crystal & symmetry & case & theory & remark & computed energy band gap [eV] & lab value \\
\hline
InGaBi2O8 & P-1 & - & SCAN & doubtful: the gap is so narrow that the bands may be crossed or inverted & 0.08 & - \\
orthorhombic CsAuS & Cmcm, #63 & - & LDA & - & 1.54 & - \\
ScMoV4 & F-43m & on the lattice of ScMoCr4 & LDA & - & 0.00 & - \\
YSc4GaN6 & P-3m1 & - & r2SCAN0 & - & 2.17 & - \\
trigonal ordered Si$_{0.5}$Ge$_{0.5}$ & P$\bar{3}$m1, #164 & +1.5% biaxial strain parallel to (0001), zero out-of-plane strain & BEEF-vdW & - & 0.00 & Si0.5Ge0.5 (alloy, amorphous): optical gap = 1.45 eV (film, hydrogenated a-Si,Ge:H, about 50 at.% Ge, glow discharge, Tauc plot) \\
tetragonal RhCo$_3$Al$_4$ & P4/mmm, #123 & - & SCAN & - & 0.00 & - \\
monoclinic ordered Sr$_{0.25}$Ca$_{0.75}$Se$_2$ & P2, #3 & - & HSE06 & - & 1.35 & - \\
trigonal HgZnSSe & P3m1, #156 & +1% biaxial strain parallel to (0001) & optPBE-vdW & - & 0.00 & - \\
trigonal BaHfV$_2$O$_8$ & P$\bar{3}$m1, #164 & +2% biaxial strain parallel to (10$\bar{1}$0) & HSE06 & - & 4.54 & - \\
stannite-type Ag$_2$ZnSnS$_4$ & - & - & N12-SX & - & 1.42 & - \\
trigonal Nb$_2$W$_3$Cr$_4$ & P$\bar{3}$m1, #164 & - & HSE12s & - & 0.00 & - \\
BaCaAs2 & P-6m2 & +1% uniaxial strain along [1-100] & HSE06 & - & 0.53 & - \\
monoclinic ordered Sc$_{0.5}$Al$_{0.5}$N & Cm, #8 & using the ScGaN$_2$ cell parameters & HISS & - & 4.37 & - \\
orthorhombic BaAu$_2$SiTe$_4$ & I222, #23 & - & HSE06 & - & 1.02 & - \\
rhombohedral As$_4$Se$_3$ & R$\bar{3}$m, #166 & - & r2SCAN+rVV10 & - & 0.00 & - \\
trigonal HgMg$_3$S$_2$Te$_2$ & P3m1, #156 & - & HSE06 & - & 1.30 & - \\
ZnHg3Te4 & P-43m & - & WC & - & 0.00 & - \\
CsCl-type LiPd & Pm$\bar{3}$m, #221 & - & PBEsol & - & 0.00 & - \\
tetragonal TiPt$_6$Pd & P4/mmm, #123 & +2% biaxial strain parallel to (001) & mTASK & - & 0.00 & - \\
TaTi3C2N2 & I4/mmm & - & PBEsol & - & 0.00 & - \\
trigonal Pt$_5$S$_3$Se$_5$Te$_2$ & P3m1, #156 & -3% biaxial strain parallel to (0001) & LDA & - & 0.00 & - \\
Y2AuZn & Pm & - & WC & - & 0.00 & - \\
monoclinic Ti$_2$TaMo$_3$ & Pm, #6 & - & r²SCAN & - & 0.00 & - \\
orthorhombic ordered In$_{0.75}$Al$_{0.25}$Sb & Pmm2, #25 & - & M06-SX & - & 0.81 & - \\
rhombohedral Ba$_2$Ag & R$\bar{3}$m, #166 & - & HSE06 & - & 0.00 & - \\
wurtzite ZnS & - & +2% biaxial strain parallel to (10$\bar{1}$0) & vdW-DF2 & - & 1.37 & unstrained ZnS (2H, P63mc): band gap = 3.91 eV (2 K, gap at Gamma) \\
cubic Li$_2$AuI & Fm$\bar{3}$m, #225 & - & WC & doubtful: the gap is so narrow that the bands may be crossed or inverted & 0.03 & - \\
orthorhombic Mg$_3$V$_2$O$_8$ & Cmce, #64 & +0.5% biaxial strain parallel to (100) & HSE06 & - & 4.95 & unstrained Mg3V2O8 (Cmce): optical gap = 3.85 eV (fundamental absorption boundary, optical absorption) \\
orthorhombic GeS$_2$ & Pna2$_1$, #33 & using the SiS$_2$ cell parameters & DD-RSH-CAM & - & 3.86 & unstrained GeS2 (amorphous): optical gap = 3.2 eV (298 K, approximate) \\
cubic antiperovskite Mg$_3$NSb & - & external pressure of 6 GPa & evGW0@PBEsol & - & 1.62 & Mg3NSb (Pm-3m): smallest direct gap = 1.3 eV (film, 295 K, optical absorption onset) \\
Ga5C3N & P63mc & - & HSE06 & - & 1.30 & - \\
Mg4Pt3AuGa2 & C2 & +1% biaxial strain in the (001) plane & PBEsol & - & 0.00 & - \\